Computed values

Q: What does revPBE give for half-Heusler HfPtSn?
A: The formation energy is -0.94 eV/atom.

Q: What does LDA give for B2Ni3O6 kotoite?
A: The formation energy is -1.61 eV/atom.

Q: What does r²SCANh give for La2MgO6Ti (P2_1/c, no. 14)?
A: The formation energy is -3.60 eV/atom.

In experiments on HK (Fm-3m), the formation enthalpy is -57.7 kJ/mol, or -0.299 eV/atom (powder, tabulated standard enthalpy of formation).
Q: What does PET-OMATPES (a learned potential that was trained on r²SCAN), at its own relaxed structure and not DFT's give for rock-salt HK?
A: The formation energy is -0.34 eV/atom.

Q: What does optB88-vdW give for Nb2O15Pb2Se4 (C2/c, no. 15)?
A: The formation energy is -1.62 eV/atom.

Measurements on CoSi (P213) find a formation enthalpy of -24 kcal/mol (FeSi type).
Task: estimate the AM05 result for FeSi-type CoSi.
Answer: formation energy -0.78 eV/atom

Measurements on Pt5Se4 (P21/c) find a formation enthalpy of -265.4 kJ/mol (298 K).
Q: What does BEEF-vdW give for Pt5Se4 (P2_1/c, no. 14)?
A: The formation energy is -0.27 eV/atom.

Q: What does HSE06 give for Au2K2S4Sn (P-1, no. 2)?
A: The formation energy is -0.76 eV/atom.

As measured, BiClO (P4/nmm) has a formation enthalpy of -369 kJ/mol (tetragonal).
Task: estimate the SCAN result for tetragonal BiClO.
Answer: formation energy -1.29 eV/atom

Experiment gives PbF2 (Fm-3m) a formation enthalpy of -676.13 kJ/mol (beta).
Task: estimate the HSE06+D3 result for PbF2 (Fm-3m).
Answer: formation energy -2.38 eV/atom

Q: What does r2SCAN give for Cl5Pb2Rb (P2_1/c, no. 14)?
A: The formation energy is -1.64 eV/atom.

Q: What does r²SCAN+D4 give for SnNb2O6 (C2/c)?
A: The formation energy is -2.63 eV/atom.